formula, symmetry, system, measured, method, remark, volume per atom [Å^3/atom]
GeF2, P212121, -, volume = 16.73 Å³/atom (diffraction), rVV10, doubtful, 15.7
MoPt, Pmma, -0.5% uniaxial strain along [001], -, PBEsol, -, 14.8
MgHgZnCdTe4, Cm, -3% biaxial strain in the (010) plane, -, SevenNet-l3i5 (machine-learned potential), -, 33.5
InAlCdO4, #74, -, -, r²SCAN, -, 12.1
SnGe3O8, R-3, -, -, HISS, -, 8.9
AlZnY2, #44, -, -, r²SCAN, -, 23.1
Sc6AsP2S3, #12, -, -, PBEsol, -, 17.9
Ta2NbWRu2, Cmmm, at 20 GPa, -, optB86b-vdW, -, 15.0
zinc-blende Si0.5Ge0.5, #216, -, -, GFN1-xTB (tight binding), -, 23.1
CdAgCuGeS2Te2, #5, -, -, r²SCAN, -, 25.5
Ag3SbTe4, #121, -, -, MACE-MPA-0 (machine-learned potential), -, 34.2
SrCaAuBi, F-43m, -, -, N12, -, 28.9
MnPdNi2, C2/m, -, -, r2SCAN+rVV10, -, 12.3
Nb4Hf, #12, -, -, MACE-MPA-0 (machine-learned potential), -, 19.0
barium zinc tungstate, #225, -, volume = 13.37 Å³/atom (diffraction), PET-OMAD-S (machine-learned potential), -, 13.3
LiScSTe, P3m1, -, -, MS2, -, 23.8
SnZn4SiO8, #82, -, -, PBEsol, -, 12.3
SnNb2Ti, #131, -, -, r2SCAN+D3(BJ)-ATM+SOC, -, 18.2
In4NPAs2, #160, +1% uniaxial strain along [1-100], -, SevenNet-0 (machine-learned potential), -, 25.2
TiHfN2Br2, #10, -, -, rVV10, -, 17.8
B1 potassium fluoride, -, -1.6% biaxial strain in the (111) plane, unstrained KF (Fm-3m): volume = 19.11 Å³/atom (diffraction), HSE06, -, 19.1
Sn2Si5C, #35, -, -, OFR2, -, 20.2
ZrSn2S2Se4, C2/m, at 2 GPa, -, HSE06+D3(BJ), -, 22.5
Ir3Fe, #123, +1.2% biaxial strain in the (110) plane, -, PBEsol, -, 13.6